formula & space group & case & theory & remark & result & experiment \\
\hline
PbAl2S4 & Cccm & - & GGA-PBEsol & - & volume per atom 23 Å^3/atom & - \\
titania-B & - & +3.6% [001] uniaxial strain & AM05 & - & hole effective mass (harmonic mean over directions) 3.123 m_e; ΔE vs. the undeformed cell 8.723 meV/atom; axial stress under uniaxial loading (tensile positive) 6.197 GPa & unstrained TiO2 (anatase, I41/amd): hole mass 0.8 m_e (298 K) \\
rhombohedral CoCu$_3$Al$_3$ & R3m & (0001) in-plane biaxial strain of +1.2% & GGA-PBEsol & - & unit cell dimension a 2.726 Å; lattice constant c 41.91 Å; crystal density 6.107 g/cm³; average nearest-neighbor distance 2.508 Å; minimum first-shell distance around Cu 2.538 Å; maximum first-shell Cu–neighbour separation r$_{max}$ 2.726 Å & - \\
monoclinic Ni$_2$GeSi & P2$_1$ & - & GGA-PBEsol & - & D(E) averaged from about 0.2 eV below to about 0.2 eV above E$_F$ 0.357 states/eV per atom & - \\
monoclinic MgZnSi$_2$O$_6$ & Cm & under uniaxial strain of +2% in the [010] direction, other dimensions fixed & rigid-ion Morse (force field) & - & ΔE vs. the undeformed cell 4.355 meV/atom; axial stress under uniaxial loading (tensile positive) 6.792 GPa & - \\
wurtzite ZnS & P63mc & -3% uniaxial strain along [11-20], other dimensions held & HSE06@PBE & - & theoretical band-gap energy 3.5 eV & unstrained ZnS (2H, P63mc): band gap 3.91 eV (2 K, gap at Gamma) \\
tetragonal Ba$_4$Al$_2$TaNbO$_{12}$ & I4/mmm & - & GGA-PBE & - & E$_f$ -2.9 eV per atom & - \\
tetragonal Hf$_2$N (dihafnium nitride) & P4$_2$/mnm & - & PET-MAD-S 1.6 (machine-learned potential) & - & volume per atom 15 Å^3/atom & - \\
hexagonal GeC (germanium carbide) & P6$_3$/mmc & - & rev-vdW-DF2 & - & unit cell dimension a 3.233 Å; lattice constant c 7.174 Å; crystal density 4.328 g/cm³; average nearest-neighbor distance 1.867 Å & - \\
rhombohedral Rb$_5$AuSb$_2$ & R$\bar{3}$m & - & HSE06@PBE & - & theoretical band-gap energy 1.2 eV & - \\
WZ indium(III) phosphide & - & under uniaxial strain of +4.5% in the [0001] direction, other dimensions fixed & Vashishta (force field) & without LO-TO splitting & highest phonon wavenumber at q = 0 (without LO–TO splitting) 312 1/cm & unstrained InP (zinc blende, F-43m): highest zone-centre phonon 305 cm⁻¹ (single crystal, 300 K, Raman scattering) \\
tetragonal Al$_2$AsSb & P4/mmm & under 2 GPa pressure & TPSS & doubtful & Fermi velocity averaged over the Fermi surface 6.186 10⁵ m/s & - \\
InAl5Sb6 & Pmm2 & - & PET-MAD-S 1.6 (machine-learned potential) & - & E$_f$ -0.3 eV per atom & - \\
ilmenite-type manganese(II) titanate & - & - & MS2 & doubtful: it includes the strain energy of another functional's geometry & E$_f$ -2.7 eV per atom & formation enthalpy -1358.5 kJ/mol (298 K) \\
orthorhombic Ta$_5$TiC$_3$N$_3$ & Imm2 & - & GGA-PBEsol & - & E$_f$ -0.8 eV per atom & - \\
monoclinic NaLiBi$_2$Hf$_4$O$_{12}$ & Pm & - & r²SCAN & - & hole effective mass (harmonic mean over directions) 0.961 m_e & - \\